Simulation summary

- cristobalite-like GeSe2 (I-42d): PBE m_h* (harmonic average over directions) 0.484 m0
- LaLuAl2O6 (I-42m): PBE+D4 (remark: doubtful: it includes the strain energy of another functional's geometry) E_form -3.34 eV/atom
- VTiNbTaO8 (Cm): HSEsol net magnetic moment μ 0.22 μB/atom
- Zr2InTe3 (P-3m1): PBE volumetric mass density 6.479 g/cc, mean NN distance 3.004 Å, length of lattice vector a 4.233 Å, c lattice constant 11.23 Å, avg. 1NN shell distance (Te site) 2.944 Å
- CrI2 (P21), uniaxial [100] strain of -2%: SevenNet-l3i5+D3(BJ) (machine-learned potential) volume per atom 31.2 Å³/atom; vs experimental value: unstrained CrI2 (Cmc21): volume 33.43 Å³/atom (diffraction)
- HgAu (P63/mmc): PBEsol lowest ω_opt(Γ) (< 0 if imaginary) 71.28 cm-1
- Nb2TaC3 (Immm): PBE E_form -0.63 eV/atom
- Cu3Au-type Cu3Pt: SevenNet-0 (machine-learned potential) volume per atom 12.9 Å³/atom